Simulation summary

Task: estimate the rev-vdW-DF2 result for Pb₄CGe₃ [P4̄m2] (+3% biaxial strain in the (001) plane) (remark: doubtful: the result may have an error that comes from the set-up or the analysis).
Answer: wavenumber of the lowest-lying optical phonon at the Brillouin zone centre (negative if imaginary) 21.32 1/cm

Task: estimate the evGW0@PBEsol result for wurtzite ZnTe.
Answer: computed Eg^dir 2.342 eV
Experimentally, ZnTe (P63mc) has a band gap of 2.3 eV (nanostructure, micro-photoluminescence of single nanowires at room temperature).

Q: What does DFT-PBEsol give for SrZn₂AlSi [Imm2]?
A: The cell volume per atom is 19 Å³/atom.

Q: What does r2SCAN+D3(BJ) give for AgAuBr₂Cl₂ [P1̄] (-3% biaxial strain in the (001) plane)?
A: The wavenumber of the lowest-lying optical phonon at the Brillouin zone centre (negative if imaginary) is 26.79 1/cm.

Task: estimate the DFT-PBEsol result for ZnAl₂SnAs₄ [I4̄2m].
Answer: electron effective mass m* 0.06 m₀

Task: estimate the HSE06+D3 result for S [P3221] (+2.4% shear strain between [1-100] and [11-20]) (remark: without LO-TO splitting).
Answer: highest-frequency Γ mode without LO–TO splitting 524 1/cm
In experiments on unstrained S (orthorhombic S8, Fddd), the highest zone-centre phonon is 470 cm⁻¹ (powder, Raman).

Q: What does hybrid DFT (HSE06) give for ordered Ba₀.₈Sr₀.₂Te [I4/mmm]?
A: The unit-cell parameter a is 4.940 Å, the c lattice constant is 34.87 Å, the mass density is 4.977 g/cm^3 and the mean nearest-neighbour (NN) spacing is 3.446 Å.

Q: What does r2SCAN+D4 give for ordered Hg₀.₂₅Zn₀.₇₅S₀.₇₅Te₀.₂₅ [R3m]?
A: The cell volume per atom is 23 Å³/atom.

Q: What does MACE-MPA-0 (machine-learned potential) give for ordered LaPtSb₀.₅As₀.₅ [C2/m]?
A: The Debye temperature from elastic wave velocities is 208.1 K.

Task: estimate the LDA+U result for MnPd₂PtO₆ [Cmmm] (+0.75% biaxial strain in the (001) plane).
Answer: density of states N(E) averaged over approximately EF ± 0.2 eV 0.414 states/eV per atom, spin polarisation of the electronic states near the Fermi level -14.22 % and largest single-site spin moment (m_max) 4.431 μB

Q: What does DFT-PBEsol give for VMo₃ [Fm3̄m]?
A: The wavenumber of the lowest-lying optical phonon at the Brillouin zone centre (negative if imaginary) is 224.5 1/cm and the 300 K electron mean free path is 15.59 nm.

Task: estimate the r2SCAN+rVV10 result for Ge₉C [R3m] (+1.6% uniaxial strain along [0001]).
Answer: computed E_gap 0.0 eV

Task: estimate the SevenNet-l3i5 (machine-learned potential) result for MgZnGeSe₄ [I4̄].
Answer: bulk modulus K 34 GPa

Task: estimate the DFT-PBEsol result for Cu₃Si [P4/mmm].
Answer: formation energy per atom -0.1 eV per atom
As measured, Cu3Si (phase not stated) has a formation enthalpy of -13.6 kJ/mol.

Task: estimate the r2SCAN-L result for B₂PAs [Pmc2₁] (+2.4% biaxial strain in the (001) plane, other dimensions held).
Answer: E_strain 17.72 meV/atom and mean in-plane normal stress in the tension-positive convention 9.070 GPa

Task: estimate the BEEF-vdW result for Mg₄Ga₄PN₃ [I4mm].
Answer: cell volume per atom 15 Å³/atom

Task: estimate the r2SCAN+D3(BJ) result for SrLi₂GeS₂Se₂ [C2].
Answer: ⟨ε∞⟩ 4.908 and isotropically averaged refractive index n(λ → ∞) 2.215

Task: estimate the r2SCAN+D3(BJ) result for SnPtS₂Te₂ [P3m1] (+2% biaxial strain in the (0001) plane, other dimensions held) (remark: without LO-TO splitting).
Answer: highest-frequency Γ mode without LO–TO splitting 292 1/cm

Task: estimate the DFT (r2SCAN) result for rutile HfO₂ (-1% biaxial strain in the (001) plane).
Answer: computed Eg^dir 4.608 eV
As measured, unstrained HfO2 (phase not stated) has a smallest direct gap of 5.9 eV.

Task: estimate the hybrid DFT (HSE06) result for CsKMgSe₂ [I4̄m2].
Answer: computed Eg^dir 2.559 eV and optical transition energy (median) 6.123 eV

Q: What does MACE-MPA-0 (machine-learned potential) give for Ge7Si3 [R3m] (+0.8% biaxial strain in the (11-20) plane) (remark: without LO-TO splitting)?
A: The highest-frequency Γ mode without LO–TO splitting is 377 1/cm.

Q: What does DFT (r2SCAN) give for TaCrC [P3m1] (+1.5% biaxial strain in the (11-20) plane, other dimensions held) (remark: without LO-TO splitting)?
A: The highest-frequency Γ mode without LO–TO splitting is 646 1/cm.

Task: estimate the DFT-PBEsol result for CrTe₂ [Pa3̄].
Answer: cell volume per atom 23 Å³/atom

Q: What does hybrid DFT (HSE06) give for ordered Hf₀.₅Zr₀.₅Ni [Amm2] (remark: doubtful: it includes the strain energy of another functional's geometry)?
A: The formation energy per atom is -0.5 eV per atom.

Q: What does HSE12s give for SrIrRhB2 [I-4m2]?
A: The density of states N(E) averaged over approximately EF ± 0.2 eV is 0.050 states/eV per atom, the G_Hill is 75.90 GPa, the aggregate Young's modulus Y (VRH) is 184.5 GPa, the single-crystal elastic constant C11 is 338.8 GPa, the single-crystal elastic constant C12 is 101.3 GPa and the single-crystal elastic constant C13 is 22.55 GPa.

Q: What does DFT (r2SCAN) give for BeZn₄S₄Te [R3m]?
A: The mass density is 4.322 g/cm^3, the mean nearest-neighbour (NN) spacing is 2.298 Å, the unit-cell parameter a is 3.847 Å, the c lattice constant is 47.35 Å and the ⟨dNN⟩ (Be site, 4-fold coordination) is 2.246 Å.

Q: What does hybrid DFT (HSE06) give for K4H2ClBr [P2/m] (+3% biaxial strain in the (001) plane, other dimensions held)?
A: The computed Eg^dir is 4.546 eV, the E_strain is 4.967 meV/atom and the mean in-plane normal stress in the tension-positive convention is 0.860 GPa.

Task: estimate the DFT (r2SCAN) result for CdZn₅S₄Se₂ [P3m1] (+6.75% shear strain between [0001] and [11-20]) (remark: without LO-TO splitting).
Answer: highest-frequency Γ mode without LO–TO splitting 339 1/cm

Task: estimate the DFT-PBEsol result for ScLa₂Zn₃ [P4/mmm].
Answer: wavenumber of the lowest-lying optical phonon at the Brillouin zone centre (negative if imaginary) 65.71 1/cm

Task: estimate the PET-OMat-S (machine-learned potential) result for Ti3NiCu8 [P-3m1].
Answer: wavenumber of the lowest-lying optical phonon at the Brillouin zone centre (negative if imaginary) -109.0 1/cm

Q: What does DFT-PBEsol give for ZrTa₂Rh₉ [P3̄m1] (+1% uniaxial strain along [11-20])?
A: The computed E_gap is 0.0 eV.

Q: What does vdW-DF3-opt1 give for Mg₃Hf₅ZrIn₃ [P1̄] (remark: doubtful: it includes the strain energy of another functional's geometry)?
A: The formation energy per atom is -0.1 eV per atom.